Simulation summary

Within GGA-PBEsol, ScZrN (P-6m2) is found to have a mean atomic volume of 15.4 Å³ per atom.

CdBeSeTe (Pmm2) was studied in PET-OMAD-S (machine-learned potential), where its mean atomic volume equals 24.8 Å³ per atom.

In4SbBi3 (P-43m) was studied in r²SCAN, where its mean atomic volume equals 37.7 Å³ per atom.

LaTiGaGe2 (I-4m2) was studied in PET-OMat-S (machine-learned potential), where its mean atomic volume equals 20.7 Å³ per atom.

Within SevenNet-0 (machine-learned potential), ordered Ba0.5Sr1.5Zn (P4mm) (+2% uniaxial strain along [001]) is found to have a mean atomic volume of 40.4 Å³ per atom.

Experimentally, Si (Fd-3m) has a volume of 20.02 Å³/atom (298 K, diffraction). silicon (Cmcm) was studied in r²SCAN, where its mean atomic volume equals 15.0 Å³ per atom.

Pd5Sn (R32) was studied in GGA-PBEsol, where its mean atomic volume equals 15.3 Å³ per atom.

Within HISS, Th2SiGeSe2 (Immm) is found to have a mean atomic volume of 23.6 Å³ per atom.

AuPd2 (Immm) was studied in EAM (force field), where its mean atomic volume equals 15.5 Å³ per atom.

PtAu2 (P-3m1) was studied in HSE, where its mean atomic volume equals 16.6 Å³ per atom.

Within HISS, GaIn4P2As3 (Imm2) is found to have a mean atomic volume of 25.6 Å³ per atom.

RhPtCu2Te8 (C2/m) was studied in HSE, where its mean atomic volume equals 25.3 Å³ per atom.

Within GGA-PBEsol, K2CaPbBr6 (R3) is found to have a mean atomic volume of 35.6 Å³ per atom.

Hf2WN (Immm) was studied in DFT-LDA, where its mean atomic volume equals 15.2 Å³ per atom.

Within optB88-vdW, BaCu2Si (Pmmn) is found to have a mean atomic volume of 21.3 Å³ per atom.

ordered GaAs0.5Sb0.5 (P3m1) (+1.2% uniaxial strain along [11-20]) was studied in r²SCAN, where its mean atomic volume equals 26.0 Å³ per atom.

Within SCAN+rVV10, CsKTl2Pb2 (P4mm) is found to have a mean atomic volume of 38.2 Å³ per atom.

Within r²SCAN, Pb3S2Se (Immm) is found to have a mean atomic volume of 27.6 Å³ per atom.

Within HSE, YZrGe (P4/nmm) is found to have a mean atomic volume of 23.2 Å³ per atom.

Within MS-PBEl, In2Se5 (I4/m) is found to have a mean atomic volume of 29.8 Å³ per atom.

ordered SrS0.2Se0.8 (I4/mmm) (at 3 GPa) was studied in MACE-MPA-0 (machine-learned potential), where its mean atomic volume equals 28.8 Å³ per atom.

Within r2SCAN+D3(BJ), InGa2Te2Se (Cm) is found to have a mean atomic volume of 30.7 Å³ per atom.

Within r²SCAN, LaAu2Sn2 (P21/m) is found to have a mean atomic volume of 24.5 Å³ per atom.

InGa3AsSb3 (Cm) (at 3 GPa) was studied in r²SCAN, where its mean atomic volume equals 22.3 Å³ per atom.